Simulation summary

Compound, Space group, System, measured, Theory, Remark, Result
monoclinic Hf3PtS8, #10, -, -, PBE+D3(BJ), -, crystal density 6.579 g/cm^3; nearest-neighbor distance averaged over all atoms 2.485 Å; unit-cell edge length a 8.141 Å; unit cell dimension b 3.587 Å; c-axis length 8.539 Å; angle β between the conventional lattice vectors a and c 92.59 degrees
VCoNiSi6, I4mm, -, -, revTPSS, -, computed energy band gap 0.00 eV
alpha-NaAlO2, #166, with the lattice vectors of CuAlO2, -, PBE+D3, -, computed energy band gap 2.41 eV
monoclinic CdMnS2, #8, uniaxially strained by +2.4% along [100], -, PBE+U, -, direction-averaged hole mass m_h (harmonic mean) 0.472 m₀; largest single-site spin moment (m_max) 4.318 Bohr magnetons
AgCrP2Se6, -, "sheet, +3.6% uniaxial strain in its plane, at right angles to a shortest lattice vector", -, HSE06, -, largest single-site spin moment (m_max) 3.137 Bohr magnetons
In2GaN3, Cc, -, -, SevenNet-0 (machine-learned potential), -, formation energy per atom -0.11 eV per atom
monoclinic SeS, #3, P = 4.5 GPa, -, PBE+D3(BJ), -, ΔV/V_0 -15.23 %
trigonal HfZr2CN2, #156, -, -, PET-OMat-S (machine-learned potential), -, single-crystal elastic constant C44 158.5 GPa; Voigt-Reuss-Hill Poisson ratio ν_VRH 0.241; polycrystalline longitudinal sound velocity 6.870 km s⁻¹; S-wave velocity of the polycrystalline material 4.014 km s⁻¹; Debye temperature from elastic wave velocities 574.1 K
orthorhombic AgLiMn2O4, #25, with the lattice vectors of NaLiMn2O4, -, PBEsol, doubtful, DOS within ~0.2 eV of E_F 0.143 states/eV per atom; spin polarization near the Fermi level 46.61 %
zinc-blende BP, F-43m, +2.4% biaxial strain in the (110) plane, "unstrained BP (F-43m): electronic permittivity = 7.8 (300 K), refractive index = 3", PBEsol, -, wavenumber of the lowest-lying optical phonon at the Brillouin zone centre (negative if imaginary) 759.8 1/cm; ⟨ε_∞⟩ 9.389; long-wavelength refractive index n_∞ averaged over polarisation directions 3.064
C, Fd-3m, -, "shear modulus = 530 GPa (diamond), Young's modulus = 1140 GPa (diamond, approximate), C11 = 1079 GPa (cubic, single crystal), C12 = 125 GPa (cubic, single crystal), C44 = 578 GPa (single crystal, 300 K)", PBE, -, G_H 519.3 GPa; polycrystalline Young's modulus (Hill) 1115 GPa; single-crystal elastic constant C11 1053 GPa; single-crystal elastic constant C12 126.4 GPa; single-crystal elastic constant C44 560.3 GPa
CsRbMn2F10, Pmc21, -, -, PBE+U, -, magnetization M 0.43 Bohr magnetons per atom
SnSi2O6, C2, -2% uniaxial strain along [001], -, rev-vdW-DF2, -, electron effective mass m* 0.55 m₀
orthorhombic TiGeO4, #65, with the lattice vectors of SnGeO4, -, PBEsol, -, G_H 106.7 GPa; polycrystalline Young's modulus (Hill) 261.5 GPa; Voigt-Reuss-Hill Poisson ratio ν_VRH 0.225; polycrystalline longitudinal sound velocity 7.967 km s⁻¹; S-wave velocity of the polycrystalline material 4.746 km s⁻¹
rhombohedral GaAlSb2, #160, -, -, PBEsol, -, atomic volume 29.8 A^3/atom
orthorhombic In2AlAs2Sb, #44, (010) plane strained biaxially by -1.2%, -, mBJ, -, computed minimum direct energy gap 0.721 eV